Computed values

When a N atom occupying an O lattice site (3-fold site) in orthorhombic SrSnO₃ in Imma (1 in every 24 substituted) is calculated with PBE (remark: doubtful), the calculated largest energy gap near the Fermi level is 0.593 eV. In experiments on undoped SrSnO3 (Pnma), the optical gap is 4.1 eV (roughly, an indirect gap, at an unstated temperature).

When the hexagonal Sc₂SeTe₂ (112̄0) surface in P6̄m2 (4.4 Å thick film) is calculated with PET-OMat-S (machine-learned potential), the surface energy γ is 0.5 J m-2.

We ran PBE on hexagonal TaNbN₂ in P6̄ and found that its unit cell dimension a is 5.236 Å and its unit-cell edge length c is 5.841 Å.

We ran HSE06@PBE on the zinc-blende GaP (110) surface (3.8 Å thick film) and found that its EA is 3.5 eV. Measurements on it find an electron affinity of 3.45 eV (single crystal, (110) face, cleaved surface, approximate preliminary value, photoemission).

When a Tl atom occupying a Cd lattice site in defect chalcopyrite CdGa₂Se₄ in I4̄ (1 in every 5 substituted) is calculated with PBE (remark: doubtful: the moment doesn't fit the electron count, so bands are partly filled on this k-mesh), the net μ_spin per cell is 0.886 μB and the largest local magnetic moment (spin contribution) is 0.163 μB.

When the vacancy-ordered double perovskite Cs₂SnCl₆ (110) surface in Fm3̄m (11.0 Å thick film) is calculated with PBEsol, the EA is 4.5 eV.

When tetragonal K₄IBr₂Cl in I4/mmm is calculated with PBE+D3 (remark: doubtful: it includes the strain energy of another functional's geometry), the mixing enthalpy with respect to Im3̄m K₄Br₃Cl and Im3̄m K₄I₃Cl is 8.340 meV/atom.

When a neutral Ga self-interstitial in rhombohedral InGaTe₂ in R3̄m (28-atom host supercell) is calculated with PBEsol, the D(E) averaged from about 0.4 eV below to about 0.4 eV above EF is 0.410 states/eV per atom.